First-principles data

Sc4In3N7 (I4/mmm), +1% biaxial strain in the (001) plane; r2SCAN; theoretical minimum direct band gap: 1.006 eV
C40H24S2 (P-1), at 1 GPa; HSE06+D3(BJ); theoretical minimum direct band gap: 1.117 eV; vs experiment: C40H24S2 (P-1): optical gap = 1.81 eV (film, UV-vis absorption onset)
NaLi2AcP2 (P-3m1); SCAN; theoretical minimum direct band gap: 1.554 eV
α-tetrathiafulvalene (C6H4S4) (P21/c), at 1.5 GPa; optB88-vdW; theoretical minimum direct band gap: 1.182 eV
CdTiO3 (cadmium metatitanate) (Pna21, #33); LDA; theoretical minimum direct band gap: 2.255 eV; vs experiment: CdTiO3 (Pnma): band gap = 2.8 eV (powder, diffuse reflectance)
Mg2Cd2S3Se (R3m), on the lattice of Mg2Zn2S3Se; DSH; theoretical minimum direct band gap: 3.799 eV; median photon energy of the optical transitions: 8.587 eV
MgPbSe3Sn (P3m1, #156); HSE06; theoretical minimum direct band gap: 0.684 eV
AlBN2 (P3m1, #156); GW (G₀W₀@LDA); theoretical minimum direct band gap: 6.791 eV